{"compound": "MnFePtNi₅", "space_group": "P4/mmm", "system": "on the lattice of MnFeCoNi5", "method": "GGA-PBEsol", "net magnetic moment μ [Bohr magnetons per atom]": 1.14}
{"compound": "cinnabar-type HgSe", "system": "+3.6% shear strain between [11-20] and [1-100]", "method": "LDA (VWN)", "hole conductivity effective mass (directional harmonic mean) [m₀]": 0.775, "expt.": "unstrained HgSe (zinc blende, F-43m): hole mass = 0.78 m_e (single value)"}
{"compound": "CaCoSb₂", "space_group": "P4/nmm", "method": "GGA-PBEsol", "remark": "doubtful: the k-mesh, or the interpolation on it, may be too coarse", "magnetocrystalline anisotropy energy (MAE, easy axis positive) [meV per atom]": 0.004, "MAE per unit volume (positive for easy-axis anisotropy) [MJ/m³]": 0.032}
{"compound": "Mn₂Cu₉Sb", "space_group": "P4/mmm", "system": "at 1.5 GPa", "method": "PBEsol+DMFT", "maximum PM-phase persistent d-shell moment [μ_B]": 3.583, "highest instantaneous on-site magnetic moment of the d electrons [μ_B]": 3.700}
{"compound": "Ta₃WSi₃", "space_group": "R3m", "method": "GGA-PBEsol", "formation energy per atom [eV atom⁻¹]": 0.16}
{"compound": "C₄H₁₀Cl₂N₁₀Zn", "space_group": "C2/c", "system": "+3.6% biaxial strain in the (001) plane, other dimensions held", "method": "HSE06+D3", "remark": "doubtful: two programs disagree under rVV10", "average electron effective mass [m₀]": 4.11}
{"compound": "SnSb₂Se₂Te₂", "space_group": "I-4m2", "method": "r²SCAN", "remark": "doubtful", "density of states N(E) averaged over approximately EF ± 0.2 eV [states/eV per atom]": 0.275}
{"compound": "ordered In₀.₇₅Al₀.₂₅P₀.₇₅As₀.₂₅", "space_group": "Cm", "system": "+1.2% biaxial strain in the (010) plane", "method": "r²SCAN", "average electron effective mass [m₀]": 0.09}
{"compound": "ordered InGaSn₀.₅Ge₀.₅Te₃", "space_group": "Amm2", "method": "GGA-PBEsol", "formation energy per atom [eV atom⁻¹]": -0.20}
{"compound": "Mg₂HfPb", "space_group": "P4/mmm", "method": "MS0", "V/N [Å³/atom]": 21.5}
{"compound": "C10H4Br2N4S4", "space_group": "P21/c", "system": "at 2 GPa", "method": "r2SCAN+D4", "calculated lowest direct band-gap energy E_dir [eV]": 1.366}
{"compound": "LiSbS", "space_group": "P2₁/m", "method": "DFT-LDA", "lowest q = 0 optical phonon frequency ν_opt (minus sign if imaginary) [1/cm]": 36.18}
{"compound": "BaPbGe₂O₆", "space_group": "Fm-3m", "system": "on the lattice of SrPbGe2O6", "method": "MACE-MPA-0 (machine-learned potential)", "longitudinal wave velocity of the polycrystalline aggregate [km/s]": 6.454, "polycrystalline transverse sound velocity [km/s]": 3.645, "elastic-constant Debye temperature TD [K]": 530.6}
{"compound": "MgCdSn2Sb4", "space_group": "I-4", "method": "HISS", "average electron effective mass [m₀]": 0.06}
{"compound": "Fe₄IrNiSi₂", "space_group": "P-4m2", "method": "HSE", "remark": "doubtful: it includes the strain energy of another functional's geometry", "formation energy per atom [eV atom⁻¹]": -0.35}
{"compound": "CaGa", "space_group": "Pnma", "method": "GGA-PBEsol", "formation energy per atom [eV atom⁻¹]": -0.47}
{"compound": "C₂₀H₁₄F₄O₄", "space_group": "P-1", "system": "at 0.5 GPa", "method": "r2SCAN+D3(BJ)", "V/N [Å³/atom]": 9.5, "expt.": "C20H14F4O4 (P-1) at ambient pressure: volume = 10.13 Å³/atom (203 K, diffraction)"}
{"compound": "Zn₇Se₆Te", "space_group": "R3m", "method": "GGA-PBEsol", "average electron effective mass [m₀]": 0.08}
{"compound": "YNb₂Al₄", "space_group": "I4/mmm", "method": "LDA+U", "density of states N(E) averaged over approximately EF ± 0.2 eV [states/eV per atom]": 0.566}
{"compound": "C₉H₉ClN₂O₂", "space_group": "P-1", "system": "+2.4% biaxial strain in the (001) plane, other dimensions held", "method": "HSE06+D3(BJ)", "remark": "doubtful: the cell isn't fully relaxed", "calculated lowest direct band-gap energy E_dir [eV]": 3.603, "hole conductivity effective mass (directional harmonic mean) [m₀]": 3.071, "E_strain [meV per atom]": 0.745, "average in-plane stress (tensile positive) [GPa]": 0.356}
{"compound": "As5P", "system": "sheet, +3% biaxial strain in its plane", "method": "HSE", "remark": "doubtful", "EA [eV]": 3.77}
{"compound": "KBe4As3", "space_group": "P4/mmm", "method": "GGA-PBEsol", "compression modulus [GPa]": 48}
{"compound": "Nb₄Al₃", "space_group": "P6/mmm", "method": "HSE", "calculated band gap [eV]": 0.00}
{"compound": "Zr2Ti2Ru3N7", "space_group": "R3m", "system": "-0.5% biaxial strain in the (0001) plane", "method": "GGA-PBEsol", "density of states N(E) averaged over approximately EF ± 0.4 eV [states/eV per atom]": 0.374, "E_strain [meV per atom]": 0.903, "average in-plane stress (tensile positive) [GPa]": -2.508}
{"compound": "Zn₂LiGaSe₄", "space_group": "Amm2", "method": "HSE", "calculated band gap [eV]": 1.20}
{"compound": "SrCd2As2", "space_group": "P-3m1", "system": "+1.6% uniaxial strain along [0001]", "method": "GGA-PBEsol", "E_strain [meV per atom]": 1.232, "longitudinal stress in uniaxial tension (+) or compression (−) [GPa]": 1.141}
{"compound": "Mn₂Pd₃Al", "space_group": "P4mm", "method": "GGA-PBEsol", "V/N [Å³/atom]": 14.3}
{"compound": "Ag₇Cu", "space_group": "P4/mmm", "method": "DFT-LDA", "density of states N(E) averaged over approximately EF ± 0.2 eV [states/eV per atom]": 0.273}
{"compound": "ZnO", "space_group": "P3m1", "method": "M08-HX", "E_onset (α = 10 μm⁻¹) [eV]": 6.019, "R(589 nm) [%]": 6.910, "real refractive index (589 nm)": 1.713, "absorption index k at 589 nm": 0.000, "real refractive index (193 nm)": 1.938, "absorption index k at 193 nm": 0.312, "expt.": "ZnO (P63mc): refractive index = 2.1 (at 550 nm, transparent contact layer material)"}
{"compound": "Ti3Ru4Ge4", "space_group": "Immm", "method": "GGA-PBEsol", "density of states N(E) averaged over approximately EF ± 0.4 eV [states/eV per atom]": 0.819}
{"compound": "CoIrGe2", "space_group": "P21", "system": "-0.8% uniaxial strain along [001]", "method": "r²SCAN", "cell length a [angstrom]": 4.798, "unit-cell edge length b [angstrom]": 4.812, "lattice parameter c [angstrom]": 4.780, "calculated density [g/cc]": 11.93, "mean NN distance [angstrom]": 2.342, "d_min(Co–first shell) [angstrom]": 2.307}
{"compound": "FeBiO3", "space_group": "Pm-3m", "method": "DFT-LDA", "remark": "not the ground state", "calculated band gap [eV]": 0.00}